First-principles data

We ran r2SCAN+D3(BJ)-ATM on Zr2S2SeTe [Pm] and found that its formation enthalpy is -1.59 eV per atom. We ran rev-vdW-DF2 on an isolated sheet of Mg3ICl5 [P31m] (N = 2 layers) and found that its ionisation energy is 7.30 eV. When CSi7 [Pm] is calculated with revPBE, the near-Fermi-level density of states (DOS, window half-width ≈ 0.4 eV) is 0.048 states/eV per atom. We ran DFT-PBEsol on the (001) surface of PdTe2 [Pa-3] (13.1 Å slab) and found that its theoretical energy band gap is 0.00 eV. Experiment gives bulk PdTe2 (C6, P-3m1) a band gap of 0 eV (a metal, no gap). We ran PET-OMat-S (machine-learned potential) on the (110) surface of IrRhZnGe [F-43m] (4.3 Å slab) and found that its γ_surf is 1.20 J/m². When a neutral Sb-on-As antisite in In3PAsSb [Cm] (36-atom cell) is calculated with DFT-PBEsol, the average displacement of first-nearest-neighbor atoms away from the defect site is 0.131 angstrom and the largest displacement of a host atom is 0.142 angstrom. When Ta substituting for Re (Ta(Re)) in ReMoO6 [P4/nmm] (1/4 substitution) is calculated with DFT-PBE, the cell parameter a is 5.324 angstrom, the unit cell dimension c is 8.009 angstrom, the doped-site bond distance d_avg, averaged over the 6 nearest neighbours is 2.018 angstrom and the lattice volume change on a per-atom basis is 3.300 %. We ran PW91 on the (11-20) surface of rhombohedral GeTe (10.4 Å slab) and found that its theoretical energy band gap is 0.51 eV. Experimentally, bulk GeTe (distorted rock salt, R3m) has a band gap of 0.6 eV. We ran DFT-PBEsol on Mg2Pt3O8 [R-3m] and found that its cell parameter a is 6.029 angstrom and its unit cell dimension c is 14.51 angstrom. When the (001) surface of B20 NiSi (11.3 Å slab) is calculated with DFT-PBE, the WF is 4.71 eV. Experiment gives NiSi (Pnma) a work function of 4.84 eV. When the (010) surface of SnSiO4 [Cmmm] (12.8 Å slab) is calculated with SCAN, the electron affinity (EA) is 5.45 eV. We ran DFT (LDA) on an isolated sheet of CdSnCl4 [C2/m] (N = 2 layers) and found that its cleaving energy is 0.16 J/m². When the (11-20) surface of MgZn2O3 [P3m1] (9.8 Å slab) is calculated with HSEsol, the theoretical energy band gap is 3.12 eV. When MgZn2O3 (alloy, P63mc) is measured, the band gap is 3.99 eV (film, optical transmission). When the (10-10) surface of 2H-AlP (10.1 Å slab) is calculated with MS2, the electron affinity (EA) is 3.76 eV. We ran HSE06@PBE on HfSSe [P3m1] (+1% biaxial strain in the (0001) plane) and found that its theoretical widest band gap in the vicinity of the Fermi level is 1.507 eV and its theoretical E_gap (HOMO-LUMO) is 1.507 eV. When vanadium substituting for Ti in BaSrTi2O6 [I4mm] (1/6 substitution) is calculated with DFT (r2SCAN) (remark: doubtful: the cell isn't fully relaxed), the total spin magnetic moment of the cell is 1 μ_B and the maximum local spin moment is 0.886 μ_B. When Al substituting for Si (Al(Si)) (site 3 of 6) in Si6Ge5Sn [P3m1] (5.56% Al doping) is calculated with DFT-PBEsol, the cell parameter a is 3.972 angstrom, the unit cell dimension c is 19.67 angstrom, the doped-site bond distance d_avg, averaged over the 4 nearest neighbours is 2.457 angstrom and the lattice volume change on a per-atom basis is 0.634 %. We ran DFT-PBEsol on a neutral O vacancy (site 3 of 3) in Mg4ZnO5 [R-3m] (40-atom cell, from the pure elements) and found that its formation enthalpy is 6.88 eV. We ran DFT (r2SCAN) on a neutral Li vacancy (6-fold site) in Li2MnV3O8 [R3] (28-atom cell) and found that its total spin magnetic moment of the cell is 15 μ_B and its maximum local spin moment is 4.235 μ_B. We ran DFT-PBE on CuAgO [Cmme] (remark: doubtful: the cell and its end members may not have kept one structure) and found that its mixing enthalpy with respect to Pn-3m Cu2O and Pn-3m Ag2O is -29.31 meV/atom. We ran DFT-PBE on the (010) surface of HfTiO4 [P2_12_12] (7.6 Å slab) and found that its electron affinity (EA) is 3.82 eV. When the (100) surface of WPt3 [I4/mmm] (9.8 Å film) is calculated with DFT-PBE, the WF is 5.31 eV. When the (010) surface of monoclinic KO3Cl (16.8 Å slab) is calculated with PBE+D3, the γ_surf is 0.33 J/m². We ran r2SCAN+rVV10 on a neutral O monovacancy (V(O)) in TiO2 [Fd-3m] (supercell of 24 atoms, under oxygen-rich conditions) and found that its formation enthalpy is 6.32 eV. We ran PBE+D3(BJ) on a neutral H interstitial in Ge3Si3N8 [P-6] (28-atom cell, from the pure elements) (remark: doubtful: it includes the strain energy of another functional's geometry) and found that its formation enthalpy is 2.51 eV. We ran DFT-PBEsol on Al substituting for Ru (Al(Ru)) in RuO2 [P4_2/mnm] (1/8 substitution) and found that its substitution energy E_sub is -4.31 eV. We ran DFT-PBEsol on the (11-20) surface of SnGe3 [P3m1] (4.2 Å film with H-terminated surfaces) and found that its electron affinity (EA) is 2.86 eV. When the (010) surface of GaAlP2 [Pmc2_1] (13.4 Å slab) is calculated with DFT-PBE, the electron affinity (EA) is 4.08 eV. We ran DFT-PBE on Ca3Hg3As2P [P-6] (remark: doubtful: the cell and its end members may not have kept one structure) and found that its mixing enthalpy with respect to P-62m CaHgP and P-62m CaHgAs is 1.292 meV/atom. We ran DFT-PBEsol on HfZrN2 [P-6m2] and found that its compression modulus is 274 GPa. When Sc3AlIn2N6 [Pmm2] is calculated with GW (G0W0@PBE), the theoretical energy band gap is 2.32 eV. When WMoN2 [Pmc2_1] is calculated with DFT-PBE, the near-Fermi-level density of states (DOS, window half-width ≈ 0.4 eV) is 0.409 states/eV per atom.